First-principles data

| Crystal | Symmetry | System | observed | Theory | Remark | Result |
|---|---|---|---|---|---|---|
| NbMoN₂ (niobium molybdenum nitride) | R3̄m, #166 | external pressure of 6 GPa | - | DFT-PBEsol | - | density of states within about 0.2 eV of the Fermi level 0.624 states/eV per atom; mean Fermi velocity 5.650 10⁵ m/s |
| intermetallic BaPdBi₂ | Cmcm, #63 | - | - | DFT (LDA) | - | density of states within about 0.2 eV of the Fermi level 0.341 states/eV per atom |
| RuPd₃Co₂Si₃ (ruthenium palladium cobalt silicide) | Amm2, #38 | - | - | BEEF-vdW | - | density of states within about 0.2 eV of the Fermi level 0.808 states/eV per atom; spin polarisation near the Fermi level -42.46 %; largest spin moment on one atom 0.973 μB |
| intermetallic CaLiGa₃ | I4̄m2, #119 | at the lattice parameters of CaZnGa₃ | - | DFT-PBEsol | - | density of states within about 0.2 eV of the Fermi level 0.350 states/eV per atom; shear modulus (Hill average) 35.74 GPa; Young's modulus (Hill average) 88.12 GPa; elastic constant C11 101.5 GPa; elastic constant C12 19.98 GPa; elastic constant C13 38.23 GPa |
| intermetallic Sc₂Cd | I4/mmm, #139 | - | - | DFT-r2SCAN | - | density of states within about 0.2 eV of the Fermi level 1.419 states/eV per atom; mean Fermi velocity 2.619 10⁵ m/s |
| intermetallic Zr₂Ni₃ | Cmce, #64 | - | - | DFT-r2SCAN | - | density of states within about 0.2 eV of the Fermi level 1.036 states/eV per atom; shear modulus (Hill average) 46.77 GPa; Young's modulus (Hill average) 128.0 GPa; Poisson's ratio (Hill average) 0.368; longitudinal speed of sound in a polycrystal 5.352 km/s; transverse speed of sound in a polycrystal 2.442 km/s |
| Hf₂CS MAX phase | - | (0001) biaxial strain, ε = -3% | - | SCAN | - | density of states within about 0.2 eV of the Fermi level 0.156 states/eV per atom |
| intermetallic Mo₄Ag | I4/m, #87 | - | - | rev-vdW-DF2 | - | density of states within about 0.2 eV of the Fermi level 0.950 states/eV per atom |
| Sr₂LiAgIn₄Pb₂ | Amm2, #38 | - | - | DFT-PBEsol | - | density of states within about 0.2 eV of the Fermi level 0.212 states/eV per atom |
| Sr₂RuFeSe₆ (strontium ruthenium iron selenide) | C2/m, #12 | - | - | DFT-r2SCAN | not the ground state | density of states within about 0.2 eV of the Fermi level 0.553 states/eV per atom; spin polarisation near the Fermi level 4.03 %; largest spin moment on one atom 3.461 μB |
| intermetallic RhPd₈ | I4/mmm, #139 | (001) biaxial strain, ε = +2.25% | - | vdW-DF-cx | - | density of states within about 0.2 eV of the Fermi level 2.209 states/eV per atom |
| FeHf₂Si₂ (iron hafnium silicide) | Immm, #71 | - | - | DFT-HSE06 | - | density of states within about 0.2 eV of the Fermi level 0.483 states/eV per atom |
| intermetallic Nb₂V₃Mo | R3̄m, #166 | (0001) biaxial strain, ε = -1% | - | DFT-r2SCAN | doubtful: the average over energy may be far from the value at the Fermi level itself, and can even change the other way | density of states within about 0.2 eV of the Fermi level 0.682 states/eV per atom |
| L10 NiPt | - | sheared by +4.5% between the [001] and [100] axes | unstrained Ni0.5Pt0.5 (alloy, Fm-3m): ordered moment = 0.28 μB (for Ni, magnetic diffuse neutron scattering) | DFT-r2SCAN | - | density of states within about 0.2 eV of the Fermi level 1.003 states/eV per atom; mean Fermi velocity 4.078 10⁵ m/s; spin polarisation near the Fermi level -62.16 %; largest spin moment on one atom 0.946 μB; energy relative to the unstrained cell 11.37 meV/atom; shear stress 6.171 GPa |
| ZrVS₃Se | Pm, #6 | +0.75% uniaxial deformation along [010] | - | rVV10 | - | density of states within about 0.2 eV of the Fermi level 0.520 states/eV per atom; spin polarisation near the Fermi level 88.83 %; largest spin moment on one atom 1.075 μB; energy relative to the unstrained cell 0.401 meV/atom; uniaxial stress, positive in tension 0.701 GPa |
| intermetallic MoIr₇ | P6̄m2, #187 | - | - | DFT-PBEsol | - | density of states within about 0.2 eV of the Fermi level 0.958 states/eV per atom; shear modulus (Hill average) 170.4 GPa; Young's modulus (Hill average) 444.4 GPa; elastic constant C11 650.9 GPa; elastic constant C12 225.7 GPa; elastic constant C13 238.8 GPa |
| intermetallic YGa₃ | Pm3̄m, #221 | (001) biaxial strain, ε = -2% | - | DFT (LDA) | - | density of states within about 0.2 eV of the Fermi level 0.400 states/eV per atom; mean Fermi velocity 7.270 10⁵ m/s; energy relative to the unstrained cell 9.183 meV/atom; mean in-plane stress, positive in tension -3.980 GPa |
| ZrTiSn₂Se₂ (zirconium titanium tin selenide) | P4mm, #99 | external pressure of 3 GPa | - | N12 | - | density of states within about 0.2 eV of the Fermi level 0.415 states/eV per atom |
| intermetallic NbRu₂Ni | P4/mmm, #123 | (100) biaxial strain, ε = -3.6% | - | SCAN | - | density of states within about 0.2 eV of the Fermi level 0.790 states/eV per atom; mean Fermi velocity 4.393 10⁵ m/s |
| Ba₂Au₆SiGe | P4mm, #99 | external pressure of 4 GPa | - | DFT-r2SCAN | doubtful: the k-mesh, or the interpolation on it, may be too coarse | density of states within about 0.2 eV of the Fermi level 0.426 states/eV per atom |
| MoRu3Ni2 | Amm2 | +1% uniaxial strain along [100] | - | DFT-PBEsol | - | density of states within about 0.2 eV of the Fermi level 1.040 states/eV per atom; energy relative to the unstrained cell 1.660 meV/atom; uniaxial stress, positive in tension 4.365 GPa |
| CsCl-type TiRu | - | - | - | DFT-PBEsol | - | density of states within about 0.2 eV of the Fermi level 0.253 states/eV per atom; mean Fermi velocity 7.354 10⁵ m/s |
| Nb2Sn | I4/mmm | - | - | DFT-PBEsol | - | density of states within about 0.2 eV of the Fermi level 0.501 states/eV per atom; mean Fermi velocity 4.470 10⁵ m/s; shear modulus (Hill average) 85.72 GPa; Young's modulus (Hill average) 219.5 GPa; elastic constant C11 250.2 GPa; elastic constant C12 129.7 GPa |
| intermetallic W₂Co₃Al | P4/mmm, #123 | - | - | vdW-DF-C09 | - | density of states within about 0.2 eV of the Fermi level 0.497 states/eV per atom |
| WCo4Rh4 | Cm | +2% biaxial strain in the (100) plane, other dimensions held | - | DFT-PBEsol | - | density of states within about 0.2 eV of the Fermi level 1.342 states/eV per atom; spin polarisation near the Fermi level -36.44 %; largest spin moment on one atom 1.518 μB; mean in-plane stress, positive in tension 10.83 GPa |
| InCuFe₂Se₄ (indium copper iron selenide) | I4̄2m, #121 | - | - | DFT-PBEsol | - | density of states within about 0.2 eV of the Fermi level 0.913 states/eV per atom; largest spin moment on one atom 2.789 μB |
| Fe3CoN4 | P-43m | - | - | AM05 | - | density of states within about 0.2 eV of the Fermi level 0.530 states/eV per atom |
| intermetallic Ti₅Mg₂ | C2/m, #12 | +1.5% uniaxial deformation along [010] | - | WC | - | density of states within about 0.2 eV of the Fermi level 1.351 states/eV per atom |
| intermetallic LaCoSn₆ | P4/mmm, #123 | - | - | BEEF-vdW | - | density of states within about 0.2 eV of the Fermi level 0.872 states/eV per atom |
| Ba₂Fe₃O₅ (barium iron oxide) | Cmmm, #65 | - | - | DFT-PBEsol | - | density of states within about 0.2 eV of the Fermi level 0.695 states/eV per atom; spin polarisation near the Fermi level -64.22 %; largest spin moment on one atom 2.622 μB |
| intermetallic PtZn₈ | I4/mmm, #139 | (001) biaxial strain, ε = +2% | - | MVS | - | density of states within about 0.2 eV of the Fermi level 0.221 states/eV per atom |
| intermetallic Sc₃Cu₄ | I4/mmm, #139 | (001) biaxial strain, ε = +1.6% | - | GAM | - | density of states within about 0.2 eV of the Fermi level 0.833 states/eV per atom; spin polarisation near the Fermi level 15.19 %; largest spin moment on one atom 0.159 μB |